{"formula": "Co₂CaP₂", "sg": "I4/mmm, #139", "xc": "DFT (PBEsol)", "electronic DOS in a window of about ±0.2 eV centered on the Fermi energy [states/eV per atom]": 0.570, "spin polarization near the Fermi level [%]": 27.12, "largest local spin magnetic moment μ_spin [μB]": 0.516, "direction-averaged ωp [eV]": 3.945, "Drude plasma frequency for light polarized in the basal plane [eV]": 3.665, "Drude ħω_p (c-axis component) [eV]": 4.452, "expt.": "ordered moment = 0.32 μB (collapsed tetragonal, powder, for Co, neutron diffraction)"}
{"formula": "RuPdPt₂Si₄", "sg": "Pm, #6", "xc": "WC", "electronic DOS in a window of about ±0.2 eV centered on the Fermi energy [states/eV per atom]": 0.280}
{"formula": "NbZrPbSnO₆", "sg": "Imm2, #44", "case": "uniaxial [100] strain of -1.5%", "xc": "optB88-vdW", "electronic DOS in a window of about ±0.2 eV centered on the Fermi energy [states/eV per atom]": 0.238}
{"formula": "MnIr₃N", "sg": "Pm-3m, #221", "xc": "MS2", "remark": "not the ground state", "electronic DOS in a window of about ±0.2 eV centered on the Fermi energy [states/eV per atom]": 0.825, "spin polarization near the Fermi level [%]": -5.42, "largest local spin magnetic moment μ_spin [μB]": 4.156}